Co3CdN (Pm-3m): calculated and measured properties

Lattice constant a
- calculated, GGA-PBE: 3.845 Å
- calculated, GGA-PBEsol: 3.784 Å
- calculated, r²SCAN: 3.82 Å
- expt.: 3.842 Å (powder XRD)

Volume
- calculated, GGA-PBE: 11.37 Å³/atom
- calculated, PET-OMat-S (machine-learned potential): 11.42 Å³/atom
- calculated, r²SCAN: 11.16 Å³/atom
- calculated, SevenNet-0 (machine-learned potential): 11.41 Å³/atom
- calculated, revPBE: 11.63 Å³/atom
- calculated, GGA-PBEsol: 10.83 Å³/atom
- calculated, BEEF-vdW: 11.57 Å³/atom
- expt.: 11.34 Å³/atom (diffraction)